DFT results

Q: What does r2SCAN give for orthorhombic ScGaAl2N4 [Pmm2, #25]?
A: The lattice constant a is 3.197 Å, the lattice constant b is 6.410 Å, the lattice constant c is 4.539 Å, the density is 4.010 g/cm³, the mean distance to the nearest neighbour is 1.933 Å and the shortest distance from Al to its first shell of neighbours is 1.907 Å.

Q: What does r2SCAN give for orthorhombic Ti4N3 [Cmmm, #65] (-1.5% strain applied along the [010] axis)?
A: The lattice constant a is 6.001 Å, the lattice constant b is 8.279 Å, the lattice constant c is 3.007 Å, the density is 5.191 g/cm³, the mean distance to the nearest neighbour is 2.061 Å and the shortest distance from Ti to its first shell of neighbours is 2.048 Å.

Q: What does r2SCAN give for tetragonal BaIr2As2 [I4/mmm, #139]?
A: The lattice constant a is 4.068 Å, the lattice constant c is 12.99 Å, the density is 10.38 g/cm³ and the mean distance to the nearest neighbour is 2.653 Å.
When BaIr2As2 (I4/mmm) is measured, a = 4.052, c = 12.787 Å (polycrystal, 295 K, powder X-ray diffraction).

Task: estimate the HSE06 result for triclinic Ba2Te2SeS [P1, #1] (biaxial ε∥ = +1.2%, (001) plane).
Answer: lattice constant a 5.253 Å, lattice constant b 5.730 Å, lattice constant c 8.713 Å, density 4.749 g/cm³, mean distance to the nearest neighbour 2.795 Å and shortest distance from Ba to its first shell of neighbours 3.305 Å

Task: estimate the r2SCAN result for zinc-blende strontium monoxide.
Answer: lattice constant a 5.584 Å, density 3.952 g/cm³, mean distance to the nearest neighbour 2.418 Å and mean distance from Sr to its 4 nearest neighbours 2.418 Å
In the lab, SrO (rock-salt, Fm-3m) shows a density of 5.1 g/cm³.

Task: estimate the HSE06 result for monoclinic iridium dinitride [P21/c, #14] (+1.5% strain applied along the [100] axis).
Answer: lattice constant a 4.873 Å, lattice constant b 4.863 Å, lattice constant c 4.839 Å, density 13.44 g/cm³, mean distance to the nearest neighbour 1.621 Å and shortest distance from N to its first shell of neighbours 1.417 Å

Task: estimate the r2SCAN result for Al2CS [P-4m2] (at 3 GPa).
Answer: lattice constant a 3.414 Å, lattice constant c 5.084 Å, density 2.747 g/cm³, mean distance to the nearest neighbour 2.051 Å, shortest distance from C to its first shell of neighbours 1.958 Å and longest distance from C to its first shell of neighbours 1.958 Å

Q: What does r2SCAN give for rhombohedral cadmium monosulfide [R3m, #160]?
A: The lattice constant a is 4.160 Å, the lattice constant c is 40.66 Å, the density is 4.724 g/cm³ and the mean distance to the nearest neighbour is 2.545 Å.
Experimentally, CdS (hexagonal (6mm), P63mc) has a density of 4.825 g/cm³ (single crystal).

Task: estimate the r2SCAN result for cubic ordered Mg0.75Cd0.25Te [P-43m, #215] (external pressure of 1 GPa).
Answer: lattice constant a 6.431 Å, density 4.343 g/cm³, mean distance to the nearest neighbour 2.779 Å, shortest distance from Te to its first shell of neighbours 2.772 Å, longest distance from Te to its first shell of neighbours 2.823 Å and change in volume -2.426 %

Q: What does HSE06 give for monoclinic Na2H2ClF3 [Pm, #6] (biaxial ε∥ = +1.5%, (001) plane)?
A: The lattice constant a is 4.999 Å, the lattice constant b is 3.701 Å, the lattice constant c is 6.624 Å, the density is 1.903 g/cm³, the mean distance to the nearest neighbour is 1.467 Å and the shortest distance from Na to its first shell of neighbours is 2.251 Å.

Task: estimate the r2SCAN result for trigonal Ga5AlAs2Sb4 [P3m1, #156].
Answer: lattice constant a 4.241 Å, lattice constant c 20.75 Å, density 5.202 g/cm³ and mean distance to the nearest neighbour 2.561 Å

Q: What does r2SCAN give for tetragonal ZnAlBO4 [I-4, #82] (biaxial ε∥ = -1.6%, (001) plane)?
A: The lattice constant a is 4.426 Å, the lattice constant c is 7.140 Å, the density is 3.969 g/cm³, the mean distance to the nearest neighbour is 1.585 Å, the shortest distance from Al to its first shell of neighbours is 1.761 Å and the longest distance from Al to its first shell of neighbours is 1.761 Å.